Co2 Ge1 Ni2 Si3 (Pm, no. 6) was studied in r2SCAN (remark: doubtful: it includes the strain energy of another functional's geometry), where its formation enthalpy equals -0.39 eV atom⁻¹. Within PBE, Au_Ag in Ag1 La1 Pb1 Sb1 (P4/nmm, no. 129) (1-in-8 replacement) is found to have a length of lattice vector a of 4.674 Å, a cell parameter along the c axis of 10.08 Å, an average distance from the impurity site to the 12 nearest atoms of 3.244 Å and a per-atom volume change ΔV/V0 of -0.134 %. Within PET-OMAD-S (machine-learned potential), neutral V_Cu in Al3 Cu1 (P4/mmm, no. 123) (Cu-rich limit, 32-atom supercell) is found to have a formation energy of 0.70 eV. Neutral Sn_S (next to 3 Sn) in Pt1 S2 Se2 Sn1 (P3m1, no. 156) (24-site supercell, all Δμ = 0 relative to the elemental phases) was studied in PET-OMat-S (machine-learned potential) (remark: doubtful: it includes the strain energy of another functional's geometry), where its formation energy equals 1.52 eV. Al1 N5 Sc4 (C2/m, no. 12) was studied in PBEsol, where its computed HOMO-LUMO energy gap ΔEHL equals 0.178 eV. Experiment gives GeTe (Fm-3m) a volume of 27.16 Å³/atom (diffraction). alpha-GeTe was studied in PBEsol, where its atomic volume equals 26.0 Å³/atom. Within PET-OMAD-S (machine-learned potential), Ir1 S1 Sb1 (Pmn2₁, no. 31) (remark: without LO-TO splitting) is found to have a highest phonon wavenumber at q = 0 (without LO–TO splitting) of 355 cm⁻¹. Within r2SCAN, neutral V_Y in N1 Y1 (P6₃/mmc, no. 194) (48 atoms/cell) is found to have a mean outward displacement of first-shell atoms from the defect site of 0.267 Å and a largest host-atom relaxation distance of 0.311 Å. A (110) slab of Fe2 Ni1 Pt1 (Pmmm, no. 47) (4.2 Å slab) was studied in PBE, where its work function equals 4.77 eV. Within LDA, a (0001) slab of α-Ti (6.9 Å slab) is found to have an electronic density of states near the Fermi level (within about 0.2 eV) of 1.969 states/eV per atom. In experiments on MnNi2In (Fm-3m), the volume is 13.96 Å³/atom (diffraction). Heusler MnNi₂In was studied in SevenNet-l3i5 (machine-learned potential), where its atomic volume equals 13.8 Å³/atom. The (110) surface of AlN (F-43m) (15.5 Å film) was studied in MEAM (force field), where its surface energy σ equals 1.80 J m-2. As measured, Fe1 La1 Si1 (P4/nmm) has a work function of 3.2 eV (powder). Within revPBE, a (100) slab of Fe1 La1 Si1 (P4/nmm, no. 129) (16.2 Å slab) (remark: doubtful) is found to have a work function of 3.05 eV. Zn substituting for Al in TiNbRu4Al2 (R-3m) (1 in 8) was studied in MACE-MPA-0 (machine-learned potential), where its substitution energy E_sub equals 1.71 eV. Within LDA, Cd2 S3 Zn1 (Cmc2₁, no. 36) is found to have an atomic volume of 22.3 Å³/atom. Neutral Nᵢ in C1 N1 Zr3 (R3c, no. 161) (30-site supercell, all Δμ = 0 relative to the elemental phases) was studied in PET-OMat-S (machine-learned potential), where its formation energy equals -3.34 eV.